Calculated properties

r2SCAN predicts that Ni2 Pd1 Ru1 Si8 (P4/mmm) has a formation energy of -0.33 eV/atom.
MS-B86bl gives CsNa2As (R3m) a formation energy of -0.35 eV/atom.
PBEsol gives Ag1 Cl6 Na2 Rh1 (R3) a volume of 24.6 Å³/atom.
r2SCAN predicts that Mo1 Ta1 W2 (P2/m) has a mean distance from the Mo site to its 8 nearest neighbours of 2.759 Å.
r2SCAN gives Mo1 N2 (P63/mmc) (uniaxial strain ε = +2.4% along [1-100]) a mean transverse strain of -0.506 %.
r2SCAN+SOC gives Ca3Mg (Pm-3m) (remark: doubtful) a mean Fermi velocity of 3.720 10⁵ m/s.
MACE-MPA-0 (machine-learned potential) gives Au1 Rh1 Sc2 (P4/mmm) a bulk modulus of 101 GPa.
PBEsol predicts that ordered In0.5Ga0.5S0.5Te0.5 (Pm) (+1% (001) biaxial strain) has a longest distance from S to its first shell of neighbours of 2.570 Å and a strain normal to the (001) plane of -0.449 %.
HSE06 gives ordered YSc0.5In0.5N2 (Pmmm) a computed band gap of 1.75 eV.
PBEsol predicts that Hg5 Mg2 Te7 (R3m) has a bulk modulus of 40 GPa.
PBEsol gives AgRhO2 (P63/mmc) a volume of 12.5 Å³/atom.
HSE06 predicts that As1 Ru1 Se1 (P21/c) has a mean distance from the Ru site to its 6 nearest neighbours of 2.453 Å.
PET-OMat-S (machine-learned potential) predicts that ordered Cd0.25Hg0.75Se0.5Te0.5 (Cmm2) has a shear modulus (Hill average) of 13.58 GPa, a Young's modulus (Hill average) of 36.23 GPa, a Poisson's ratio (Hill average) of 0.334, a longitudinal speed of sound in a polycrystal of 2.799 km/s, a transverse speed of sound in a polycrystal of 1.397 km/s and an elastic Debye temperature of 144.6 K.
r2SCAN gives PdNiSn4 (P4/mmm) a lattice constant a of 4.489 Å, a lattice constant c of 6.373 Å, a density of 8.275 g/cm³, a mean distance to the nearest neighbour of 2.731 Å and a mean distance from Pd to its 8 nearest neighbours of 2.786 Å.
rVV10 gives Pt1 S3 Se1 Sn1 (Cm) (uniaxial strain ε = +1% along [001]) a volume of 22.7 Å³/atom.
r2SCAN predicts that AgTlSe2 (R-3m) (+1.2% biaxial strain in the (11-20) plane) has a volume of 23.6 Å³/atom. In experiments on unstrained AgTlSe2 (P-31m), the volume is 28.01 Å³/atom (diffraction).